Relaxed structures from a DFT study of BAs (F-43m) with Be on 1.56% of the B sites (5.7×10²⁰ cm⁻³); periodic array of neutral dopants, at the undoped r2SCAN lattice

They can include metastable forms, forms that only their symmetry keeps from distorting, and reference structures, such as a clean host or a free molecule. Many lattices were held, and may come from another functional.

A doped cell (64 As, 63 B and 1 Be atoms), relaxed in r2SCAN on the undoped crystal's lattice:
128
Lattice="0 9.5689 9.5689 9.5689 0 9.5689 9.5689 9.5689 0" pbc="T T T"
Be 0 0 0
B 2.404 2.404 0.015
B 4.784 4.784 0.004
B 7.165 7.165 0.015
As 1.229 1.229 1.229
As 3.595 3.595 1.193
As 5.973 5.973 1.193
As 8.34 8.34 1.229
B 2.404 0.015 2.404
B 0.015 2.404 2.404
B 4.784 2.393 2.393
B 2.393 4.784 2.393
B 7.176 4.785 2.393
B 4.785 7.176 2.393
B 9.554 7.165 2.404
B 7.165 9.554 2.404
As 3.595 1.193 3.595
As 1.193 3.595 3.595
As 5.981 3.588 3.588
As 3.588 5.981 3.588
As 8.376 5.973 3.595
As 5.973 8.376 3.595
As 10.763 8.375 3.583
As 8.375 10.763 3.583
B 4.784 0.004 4.784
B 2.393 2.393 4.784
B 7.176 2.393 4.785
B 0.004 4.784 4.784
B 4.784 4.784 4.784
B 9.565 4.784 4.784
B 2.393 7.176 4.785
B 7.176 7.176 4.784
B 11.959 7.179 4.784
B 4.784 9.565 4.784
B 9.569 9.569 4.783
B 7.179 11.959 4.784
As 5.973 1.193 5.973
As 3.588 3.588 5.981
As 8.376 3.595 5.973
As 1.193 5.973 5.973
As 5.981 5.981 5.981
As 10.765 5.979 5.979
As 3.595 8.376 5.973
As 8.373 8.373 5.98
As 13.159 8.373 5.979
As 5.979 10.765 5.979
As 10.765 10.765 5.98
As 8.373 13.159 5.979
B 7.165 0.015 7.165
B 4.785 2.393 7.176
B 9.554 2.404 7.165
B 2.393 4.785 7.176
B 7.176 4.784 7.176
B 11.959 4.784 7.179
B 0.015 7.165 7.165
B 4.784 7.176 7.176
B 9.568 7.176 7.176
B 14.354 7.179 7.179
B 2.404 9.554 7.165
B 7.176 9.568 7.176
B 11.962 9.569 7.176
B 4.784 11.959 7.179
B 9.569 11.962 7.176
B 7.179 14.354 7.179
As 8.34 1.229 8.34
As 1.229 8.34 8.34
As 5.973 3.595 8.376
As 10.763 3.583 8.375
As 3.595 5.973 8.376
As 8.373 5.98 8.373
As 13.159 5.979 8.373
As 5.98 8.373 8.373
As 10.765 8.372 8.372
As 15.555 8.375 8.375
As 3.583 10.763 8.375
As 8.372 10.765 8.372
As 13.158 10.765 8.373
As 5.979 13.159 8.373
As 10.765 13.158 8.373
As 8.375 15.555 8.375
B 7.165 2.404 9.554
B 4.784 4.784 9.565
B 9.569 4.783 9.569
B 2.404 7.165 9.554
B 7.176 7.176 9.568
B 11.962 7.176 9.569
B 4.783 9.569 9.569
B 9.569 9.569 9.569
B 14.355 9.569 9.569
B 7.176 11.962 9.569
B 11.962 11.962 9.568
B 9.569 14.355 9.569
As 8.375 3.583 10.763
As 5.979 5.979 10.765
As 10.765 5.98 10.765
As 3.583 8.375 10.763
As 8.372 8.372 10.765
As 13.158 8.373 10.765
As 5.98 10.765 10.765
As 10.765 10.765 10.765
As 15.555 10.763 10.763
As 8.373 13.158 10.765
As 13.159 13.159 10.765
As 10.763 15.555 10.763
B 7.179 4.784 11.959
B 4.784 7.179 11.959
B 9.569 7.176 11.962
B 7.176 9.569 11.962
B 11.962 9.568 11.962
B 9.568 11.962 11.962
B 14.354 11.959 11.959
B 11.959 14.354 11.959
As 8.373 5.979 13.159
As 5.979 8.373 13.159
As 10.765 8.373 13.158
As 8.373 10.765 13.158
As 13.159 10.765 13.159
As 10.765 13.159 13.159
As 15.551 13.156 13.156
As 13.156 15.551 13.156
B 7.179 7.179 14.354
B 9.569 9.569 14.355
B 11.959 11.959 14.354
B 14.353 14.353 14.353
As 8.375 8.375 15.555
As 10.763 10.763 15.555
As 13.156 13.156 15.551
As 15.551 15.551 15.551
